Compound & Space group & System & observed & Method & Volume [Å³ per atom] \\
\hline
Ca$_2$Rh$_3$As & R$\bar{3}$m & - & - & BLYP & 19.0 \\
Co3PtSi4 & R3 & - & - & r²SCAN & 11.5 \\
MgCN2 & R-3m & +2% biaxial strain in the (0001) plane & - & MACE-MPA-0 (machine-learned potential) & 11.9 \\
Y$_2$Sc$_2$InN$_5$ & Immm & - & - & HSE & 12.9 \\
BaCa$_2$Al & P4/mmm & - & - & HISS+SOC & 39.1 \\
Ti$_2$CoH$_2$ & I4/mmm & - & - & MS-PBEl & 9.7 \\
K2YO6I & Fm-3m & - & - & GGA-PBEsol & 13.8 \\
TiPtHg & P4/nmm & - & - & HSE & 17.8 \\
PbCd$_3$S$_4$ & Cm & +3% (100) biaxial strain & - & MACE-MPA-0 (machine-learned potential) & 28.7 \\
CaCuPtSi$_2$ & I$\bar{4}$m2 & - & - & MACE-MPA-0 (machine-learned potential) & 17.0 \\
VIrCo & P6$_3$/mmc & +1.5% (0001) biaxial strain & - & GGA-PBEsol & 12.4 \\
C$_2$BrNO & P$\bar{1}$ & pressure: 1.5 GPa & - & DFT-LDA & 15.2 \\
BaAu$_2$Sn$_2$ & P2$_1$/m & - & BaAu2Sn2 (P4/nmm): volume = 25.76 Å³/atom (273 K, diffraction) & GGA-PBEsol & 25.5 \\
Ga$_3$AlP$_2$As$_2$ & Pmm2 & - & - & GGA-PBEsol & 21.4 \\
MgBe$_2$SeS$_2$ & Cc & -2.4% axial strain in the [001] direction & - & PBE0-1/3+SOC & 17.4 \\
Cu$_4$Zr$_2$Se$_5$S & Cm & - & - & r²SCAN & 20.6 \\
h-boron nitride & P6$_3$/mmc & - & volume = 9.04 Å³/atom (diffraction) & r2SCAN+rVV10 & 8.8 \\
NbReMo$_2$Se$_8$ & Pmm2 & +1.5% (010) biaxial strain & - & rVV10 & 21.9 \\
stannite-type Cu$_2$CdSiTe$_4$ & - & +1.5% (001) biaxial strain & - & r²SCAN & 28.3 \\
GaIn4As3Sb2 & R3m & - & - & HSE & 29.9 \\
Cu8PdPt & P4/m & - & - & r2SCAN+SOC & 12.3 \\
SrPdZn$_2$In & Imm2 & - & - & MACE-MPA-0 (machine-learned potential) & 22.5 \\
Ga$_2$SeS & R3m & +1% axial strain in the [1$\bar{1}$00] direction & - & rVV10 & 24.1 \\
YAgTeSe & Cmm2 & - & - & r²SCAN & 27.1 \\
CaMgSn & F-43m & - & CaMgSn (Pnma): volume = 26.68 Å³/atom (diffraction) & r²SCAN & 30.3 \\
Zn$_2$CdC$_3$N$_6$ & C2/m & - & - & GGA-PBEsol & 11.3 \\
HfAuIn & F$\bar{4}$3m & - & - & GGA-PBEsol & 21.8 \\
hexagonal diamond silicon & P6$_3$/mmc & -1.5% (10$\bar{1}$0) biaxial strain & unstrained Si (Fd-3m): volume = 20.02 Å³/atom (300 K, diffraction) & DFT-LDA & 19.5 \\
V$_5$Ni & Cmmm & pressure: 6 GPa & - & PET-OMat-S (machine-learned potential) & 12.6 \\
SrCaPt$_2$Cd & Imm2 & - & - & r2SCAN+SOC & 23.5 \\
CsYIn2Br6 & R3 & - & - & HSE & 42.7 \\
L12 Pt$_3$In & Pm$\bar{3}$m & +1.5% axial strain in the [111] direction & unstrained Pt3In (Pm-3m): volume = 15.86 Å³/atom (diffraction) & GGA-PBEsol & 16.0 \\